Ti$_4$RhAg (P4/mmm), (110) surface plane, 6.4 Å thick
functional: r2SCAN meta-GGA
surface energy: 2.14 J/m2

PbMn$_2$Cl$_6$ (P-31m), (11-20) surface plane, 12.9 Å thick
functional: GGA-PBEsol
surface energy: 0.21 J/m2

Pt$_{12}$GaSn$_3$ (P4/mmm), neutral antisite Ga on the Pt sublattice (site 3 of 5), 32-atom supercell, referenced to the pure elements
functional: GGA-PBEsol
defect formation energy: 0.77 eV

ZrTa3Ga2 (Fmm2), (110) surface, 4.5 Å film
functional: HISS
computed band gap: 0.00 eV

Cr$_7$Se$_8$ (C2/m)
functional: PBEsol+DMFT
largest lasting moment of a d shell in the paramagnet: 3.706 μB
largest instantaneous moment of a d shell: 3.884 μB

Hf$_3$ZrAu$_4$In$_2$ (Amm2)
functional: MACE-MPA-0 (machine-learned potential)
energy of formation: -0.46 eV/atom

Ir$_2$CoZn (I-4m2), (100) surface plane, 5.5 Å thick
functional: HSE06 hybrid DFT
density of states within about 0.2 eV of the Fermi level: 0.369 states/eV per atom
spin polarisation near the Fermi level: -39.62 %
largest spin moment on one atom: 2.268 μB

MgZnGe$_2$P$_4$ (I-4)
functional: HSE06 hybrid DFT
remark: doubtful
mean electron mass: 0.23 m_e

SrCuBi (P-6m2)
functional: PET-OMAD-S (machine-learned potential)
remark: without LO-TO splitting
top optical phonon: 173 cm-1

YRhAl$_4$Ge$_2$ (R-3m), neutral antisite Al on the Ge sublattice, 32 atoms per supercell
functional: r²SCAN+SOC
density of states within about 0.4 eV of the Fermi level: 0.271 states/eV per atom

TiNbSi (P31m), Mo replacing Ti, site fraction 1/9
functional: HSE06 hybrid DFT
density of states within about 0.4 eV of the Fermi level: 0.506 states/eV per atom

La$_{14}$YAl (P4/mmm), neutral vacancy on the La sublattice (site 1 of 5), 32-atom supercell, referenced to the pure elements
functional: GGA-PBEsol
defect formation energy: 1.35 eV

Nb$_2$Si$_{25}$C$_{27}$ (R3m), distant pair
functional: MS-B86bl
remark: doubtful: it includes the strain energy of another functional's geometry
interaction energy of the pair (negative for attraction): -0.079 eV

V2IrC (P63/mmc), (11-20) surface, 5.6 Å film
functional: vdW-DF-C09
remark: doubtful: it includes the strain energy of another functional's geometry
surface energy: 3.92 J/m2

cubic Laves phase ThOs$_2$, neutral vacancy on the Th sublattice, 24 atoms per supercell
functional: vdW-DF-cx
density of states within about 0.4 eV of the Fermi level: 1.043 states/eV per atom

pyrite-type GeN$_2$, As replacing N, site fraction 1/16
functional: DFT-LDA
remark: doubtful: it includes the strain energy of another functional's geometry
substitution energy: 4.90 eV

LiNi$_2$Si (Fm-3m), (110) surface plane, 3.9 Å thick
functional: HSE06 hybrid DFT
density of states within about 0.2 eV of the Fermi level: 0.244 states/eV per atom

In$_5$N$_2$AsSb$_2$ (Cm), (010) surface plane, 8.0 Å thick
functional: HSE06 hybrid DFT
computed smallest direct gap: 0.970 eV

PtPd$_5$GeSi$_2$ (Amm2), (010) surface plane, 11.2 Å thick
functional: r2SCAN meta-GGA
surface energy: 1.51 J/m2

PdAl, thin film exposing the (110) face, ~10 Å thick
functional: HSE06 hybrid DFT
work function: 4.58 eV

MgIn$_2$ (Cm), (010) surface plane, 6.7 Å thick
functional: r2SCAN meta-GGA
mean distance to the nearest neighbour: 3.008 Å
distance between the film's outermost nuclei: 6.058 Å
shortest distance between two atoms: 2.940 Å

SrMg2O3 (Immm), (100) surface, 6.7 Å film
functional: GGA-PBEsol
surface energy: 1.33 J/m2

Ba2GeO2Te2 (P21/m), (010) surface, 9.6 Å film
functional: GGA-PBEsol
computed band gap: 1.33 eV

stannite CZTS, Se replacing Sn, site fraction 1/4
functional: optPBE-vdW
remark: doubtful: it includes the strain energy of another functional's geometry
substitution energy: 2.45 eV

CdZn$_4$S$_3$Se$_2$ (I-4m2), (100) surface plane, 3.9 Å thick
functional: vdW-DF-C09
ionization energy: 5.44 eV

HfTiGe (I4/mmm)
functional: MACE-MPA-0 (machine-learned potential)
lowest optical phonon at the zone centre (negative if imaginary): 86.40 cm⁻¹

calcium magnesium nitride (P-3m1), P replacing N, site fraction 1/18
functional: HSE03
computed widest gap near the Fermi level: 2.733 eV
computed gap between filled and empty levels: 2.733 eV
lab value: undoped CaMg2N2 (trigonal P-3m1): band gap 3.2 eV (powder, 300 K, diffuse reflectance)

Y$_5$RhPd$_4$ (P4/mmm), (110) surface plane, 7.3 Å thick
functional: HSE06 hybrid DFT
remark: doubtful: it includes the strain energy of another functional's geometry
surface energy: 1.11 J/m2

TaW$_2$Mo (Imm2), (010) surface plane, 4.5 Å thick
functional: optB86b-vdW
remark: doubtful: it includes the strain energy of another functional's geometry
surface energy: 3.30 J/m2

Ca3Cu8Ga3 (P-1)
functional: MS-PBEl
density of states within about 0.4 eV of the Fermi level: 0.400 states/eV per atom

HfZrIrW$_3$ (R3m)
functional: optB88-vdW
volume: 18.0 Å³/atom

hexagonal gallium(III) sulfide (P6$_1$), Se replacing Ga (site 1 of 2), site fraction 1/12
functional: MACE-MPA-0 (machine-learned potential)
substitution energy: 2.90 eV